Calculated properties

Crystal	Symmetry	Theory	Remark	Result	expt.
orthorhombic AlCuZr	No. 74	DFT-r2SCAN	-	shear modulus 82 GPa; Young's modulus E 202 GPa	-
monoclinic BBaCO6Y	No. 11	DFT-PBE	-	computed E_gap 4.62 eV	-
rhombohedral CeCo2Ni	No. 166	DFT-r2SCAN	-	largest site-resolved magnetic moment 1.61 μ_B; saturation magnetization 0.00 T; absolute value of the spin polarization at EF 0.0 %	-
Eu2SiO4	C2/m	DFT-r2SCAN	-	density ρ 6.78 g/cm^3; energy of cohesion 6.13 eV per atom	Eu2SiO4 (monoclinic, P21/c): density 6.67 g/cm³ (single crystal, 293 K)
orthorhombic CoFe2S4	No. 50	DFT-r2SCAN	-	magnetic moment 0.00 μB/atom	-
tetragonal Br6Zn	No. 88	DFT-PBE	-	computed E_gap 2.23 eV	-
tetragonal BCePt3	No. 99	DFT-PBE	-	computed E_gap 0.00 eV	band gap 0 eV (a metal, no gap)
monoclinic FeKO4Ti	No. 7	r²SCAN+U	-	ΔEf -2.41 eV per atom	-
monoclinic Cl7MoRe	No. 14	r²SCAN+U+rVV10	-	atomic volume 24.4 A^3/atom	-
monoclinic Be2MnOs2V3	No. 5	DFT-r2SCAN	-	ΔEf -0.27 eV per atom	-
monoclinic CuNa2O12P4	No. 15	DFT-r2SCAN	the magnetic order is undecided	magnetic moment 0.05 μB/atom	-
monoclinic BaBeSe2	No. 15	DFT-PBE	-	atomic volume 25.9 A^3/atom	-